Simulation summary

## Mg4TeSe3 (R3m), -2% biaxial strain in the (0001) plane
PBE results
hole effective mass (harmonic mean over directions): 0.478 m_e
strain energy per atom: 5.630 meV per atom
average in-plane normal stress (+ tensile, − compressive): -1.604 GPa

## GeO2 (Pccn)
MACE-MPA-0 (machine-learned potential) results
formation energy from the elements: -1.7 eV atom⁻¹
experiment: GeO2 (hexagonal, P3121): formation enthalpy = -551 kJ/mol (298 K)

## ordered Mg₀.₂Zn₀.₈O (C2/m), +2.25% uniaxial deformation along [001], cell otherwise fixed
r²SCAN+D4 results
electron band mass: 0.24 m_e

## ordered Zr₀.₅Ti₀.₅O₂ (Pmn2₁), -1.5% biaxial strain parallel to (001)
HSEsol results
calculated direct gap E_g,dir: 3.683 eV
experiment: unstrained Zr0.5Ti0.5O2 (alloy, Pbcn): band gap = 3.65 eV (diffuse reflectance at room temperature)

## titanium germanide (TiGe) (R3̄m)
PET-MAD-S 1.6 (machine-learned potential) results
V/N: 16 A^3/atom

## In₆PAs₃Sb₂ (P3m1), -1.2% biaxial strain parallel to (0001)
PBEsol results
average DOS within approximately ±0.4 eV of the Fermi level: 0.468 states/eV per atom

## L21 LaCu₂In, -4.5% uniaxial deformation along [111], cell otherwise fixed
PET-OMat-S (machine-learned potential) results
frequency of the lowest Γ-point optical mode (negative values denote imaginary frequencies): 80.50 cm⁻¹

## ordered Mg₀.₅Zn₀.₅O (P3̄m1), uniaxial strain ε = +2.4% along [112̄0]
LDA results
hole effective mass (harmonic mean over directions): 1.205 m_e